MoO3-II, -1.5% biaxial strain in the (001) plane / r²SCAN / energy at which optical absorption first reaches 10 per micrometre 3.349 eV / spectral reflectance at 589 nm 20.78 % / index of refraction at 589 nm 2.675 / extinction coefficient at 589 nm 0.000 / index of refraction at 193 nm 1.646 / extinction coefficient at 193 nm 1.376; vs measured: unstrained MoO3 (Pnma): refractive index = 2.3
NiAuS2 (P63/mmc) / RPA@r²SCAN / E_f -0.28 eV atom⁻¹
ZnInLaTe3 (Cmcm) / r²SCAN / E_f -0.99 eV atom⁻¹
Ga2In2N3As (R3m) / PET-OMAD-S (machine-learned potential) (remark: without LO-TO splitting) / highest Γ-point phonon frequency 620 cm-1
Sn2Al4IrCe (P4/mmm) / PET-OMat-S (machine-learned potential) / wavenumber of the lowest-lying optical phonon at the Brillouin zone centre (negative if imaginary) -34.35 cm-1
CdSn3S2Se2 (R-3m) / r²SCAN (remark: doubtful: the gap is so narrow that the bands may be inverted) / electron effective mass 0.25 m_0
Cd2Sn2HgTe5 (P-1), P-1 order with 56% unlike pairs / r²SCAN / average volume per atom 29.6 A^3/atom
LiH2OCl (Pmma) / GGA-PBEsol / θD from elastic constants 439.3 K
AlZn4Zr5 (P4/mmm) / PET-MAD-S 1.6 (machine-learned potential) / average volume per atom 18.5 A^3/atom
Nb2S9 (C2/c) / rev-vdW-DF2 / average volume per atom 22.1 A^3/atom
hexagonal LiO / CAM-B3LYP / theoretical min. direct gap 8.046 eV; vs measured: optical gap = 3.0 eV (powder, 295 K, UV/Vis diffuse reflectance)
Pt3CoGeSi3 (Pm), -2.4% biaxial strain in the (010) plane / WC / density of states within about 0.2 eV of the Fermi energy 0.273 states/eV per atom
Fe3Ir2Ni5 (P3m1), +3% uniaxial strain along [0001], other dimensions held / PBEsol+DMFT / largest long-lived d-shell local moment in the paramagnetic state 2.206 Bohr magnetons / instantaneous d-shell moment (maximum over sites) 2.574 Bohr magnetons
SrCuTeO6 (P-31c), +2.4% biaxial strain in the (0001) plane / r²SCAN / theoretical bandgap energy 0.00 eV
PbZrSr2O6 (P21/c) / GGA-PBEsol / energy at which optical absorption first reaches 10 per micrometre 3.106 eV / spectral reflectance at 589 nm 17.00 % / index of refraction at 589 nm 2.404 / extinction coefficient at 589 nm 0.000 / index of refraction at 193 nm 2.083 / extinction coefficient at 193 nm 1.170
Cs2SeCl2Br4 (I4/mmm) / GGA-PBEsol (remark: doubtful) / hole eff. mass (directional harmonic avg.) 0.964 m_0
SnGa2I6 (R3) / HSE06+D3 / average volume per atom 42.8 A^3/atom
Pt2La3Ge2 (Immm) / HSE / E_f -1.11 eV atom⁻¹
Ru4CoAu4 (I4/mmm) / HSE / theoretical bandgap energy 0.00 eV
AlCoPt (C2/m) / GGA-PBEsol / wavenumber of the lowest-lying optical phonon at the Brillouin zone centre (negative if imaginary) 91.79 cm-1
BiPbAu6 (Pmm2) / r²SCAN / density of states within about 0.2 eV of the Fermi energy 0.307 states/eV per atom / Hill shear modulus 15.63 GPa / VRH Young's modulus 44.38 GPa / Voigt-Reuss-Hill Poisson ratio ν_VRH 0.420 / speed of sound (longitudinal, polycrystalline) 2.683 km/s / transverse wave speed cT in a polycrystalline solid 0.998 km/s
Ni3Ru3Mo2 (P-6m2) / GGA-PBEsol / E_f -0.05 eV atom⁻¹
ScAl3N4 (R3m), -2.25% biaxial strain in the (11-20) plane / MACE-MPA-0 (machine-learned potential) / average volume per atom 11.3 A^3/atom
AlPtRhRu (F-43m), on the lattice of RuCoPtAl / r²SCAN+SOC / theoretical bandgap energy 0.00 eV
InAgIrMg (P-42m) / r²SCAN / density 10.69 g/cm^3 / ⟨dNN⟩ 2.785 Å / lattice parameter a 6.242 Å / unit cell dimension c 7.006 Å
BiCs6SbSe6 (R3m) / GGA-PBEsol / hole eff. mass (directional harmonic avg.) 1.725 m_0 / Hill shear modulus 5.41 GPa / VRH Young's modulus 14.06 GPa / C11 15.71 GPa / C12 4.91 GPa
AlRh2Ti (Fm-3m), on the lattice of TiCo2Al / MACE-MPA-0 (machine-learned potential) / Hill shear modulus 106.3 GPa / VRH Young's modulus 289.1 GPa / C11 436.3 GPa / C12 299.4 GPa / C44 142.7 GPa / Voigt-Reuss-Hill Poisson ratio ν_VRH 0.360
GeBiSbTe4, 2D sheet / GLLB-SC / hole eff. mass (directional harmonic avg.) 0.547 m_0
ordered Cs0.5Rb0.5F2 (I41/amd) / r²SCAN (remark: doubtful) / electron effective mass 3.80 m_0
Al4N3P (Amm2) / vdW-DF2 / theoretical bandgap energy 0.00 eV
VZr2S4Te2 (Cm) / HSE06+D3(BJ) / maximum local spin moment 1.777 Bohr magnetons
VTi2Se6 (C2/m) / HSE / theoretical bandgap energy 0.00 eV